At the HSE06 level, a (11-20) film of BaSrCu2Si2 (about 8 Å thick, with La for the outermost Ba) shows a calculated bandgap of 0.00 eV. According to PBEsol, the tetragonal InAg2Sr2 (1 0 1) surface (P4/mbm, no. 127) (9.4 Å thin film) has a calculated bandgap of 0.00 eV. According to r2SCAN, the trigonal AlIn3N3P (11-20) surface (P3m1, no. 156) (3.5 Å thin film) has a calculated bandgap of 1.90 eV. According to LAK, the orthorhombic Al2BAs3 (1 0 0) surface (Imm2, no. 44) (11.2 Å thin film) has a calculated bandgap of 1.28 eV. At the HSE06 level, tetragonal NiHfGe2 (P4/nmm, no. 129) shows a calculated bandgap of 0.00 eV. According to vdW-DF, a freestanding sheet of monoclinic ZrSSe (P2/m, no. 10) (2 ML) has a calculated bandgap of 0.60 eV. In the lab, ZrSSe (P-3m1) shows a band gap of 1.46 eV (single crystal, n-type, approximate). According to HSE06, the tetragonal PtCo2Fe (1 0 0) surface (I-4m2, no. 119) (7.2 Å thin film) has a calculated bandgap of 0.00 eV. At the r2SCAN level, rhombohedral Ni3CoGeSi3 (R3, no. 146) shows a calculated bandgap of 0.00 eV. At the r2SCAN level, a (11-20)-oriented slab of ordered ZrZnGa0.5Al0.5 (thickness ~8 Å, In replacing the outermost Al atoms) shows a calculated bandgap of 0.00 eV. According to HSE12, the tetragonal MnMg3O4 (1 0 0) surface (I4/mmm, no. 139) (8.5 Å thin film) (remark: not the ground state) has a calculated bandgap of 2.39 eV. At the r2SCAN level, monoclinic MoV2TiSi2 (Pm, no. 6) shows a calculated bandgap of 0.00 eV. At the PBEsol+U level, tetragonal FeTlK2O4 (I-4, no. 82) (remark: not the ground state) shows a calculated bandgap of 0.56 eV. At the HSE06+D3(BJ) level, InAlTeS2 (Cm) shows a calculated bandgap of 1.38 eV. At the HISS+SOC level, ScHI2 (R3m) shows a calculated bandgap of 2.98 eV. According to PBEsol, the monoclinic Sc6SeS5 (0 1 0) surface (C2/m, no. 12) (11.0 Å thin film) has a calculated bandgap of 0.00 eV. According to HSEsol, EuI2 (Pbca) has a calculated bandgap of 3.29 eV. According to HSE12s, the hexagonal ordered Ba0.5Ca0.5Ni2Ge (11-20) surface (P-6m2, no. 187) (8.1 Å thin film) has a calculated bandgap of 0.00 eV. At the MS-B86bl level, the (11-20) surface of Ga2PAs (R-3m) (9.8 Å film) shows a calculated bandgap of 0.90 eV. In experiments on bulk Ga2PAs (alloy, F-43m), the band gap is 2.0 eV (300 K). According to LDA, a (100)-oriented slab of SnAg2 (thickness ~7 Å, In replacing the outermost Sn atoms) has a calculated bandgap of 0.00 eV. According to HSE06, the tetragonal Mo4W2Ta (1 1 0) surface (I4mm, no. 107) (6.7 Å thin film) has a calculated bandgap of 0.00 eV. According to PBEsol+D3(BJ), the (010) surface of B4PAs2Sb (Cm) (8.5 Å film) has a calculated bandgap of 0.37 eV. At the GW (G₀W₀@r2SCAN) level, Mg2Cd2Zn4Te3Se5 (Pm) shows a calculated bandgap of 1.61 eV. At the HSE06 level, a (110)-oriented slab of Co2TiSi (thickness ~8 Å, Ni replacing the outermost Co atoms) shows a calculated bandgap of 0.00 eV. According to r2SCAN, the monoclinic BaPt2GeBi (0 1 0) surface (P21/m, no. 11) (4.7 Å thin film) has a calculated bandgap of 0.00 eV. According to PBEsol+U, Hg2Zn3Se2Te3 (R3m) has a calculated bandgap of 0.00 eV. According to HSE06, the (11-20) surface of Pd2Cu7 (P-31m) (6.8 Å film) has a calculated bandgap of 0.00 eV. At the MVS level, monoclinic SnSi8C (Cm, no. 8) shows a calculated bandgap of 0.00 eV. According to HSE06, tetragonal Cu2La2Mg (P4/mbm, no. 127) has a calculated bandgap of 0.00 eV. According to HSE06, the orthorhombic NbTiO4 (1 0 0) surface (Pmma, no. 51) (5.8 Å thin film) has a calculated bandgap of 0.71 eV. At the HISS+SOC level, the monoclinic Hg2CdS3 (0 1 0) surface (Cc, no. 9) (12.4 Å thin film) shows a calculated bandgap of 1.91 eV. According to optB88-vdW, the orthorhombic TiBa2S3Se (0 1 0) surface (Immm, no. 71) (12.2 Å thin film) (remark: doubtful: the gap is so narrow that the bands may be crossed or inverted) has a calculated bandgap of 0.12 eV. At the r2SCAN level, monoclinic ordered Mg0.5Zn0.5SiO3 (C2/c, no. 15) shows a calculated bandgap of 4.73 eV.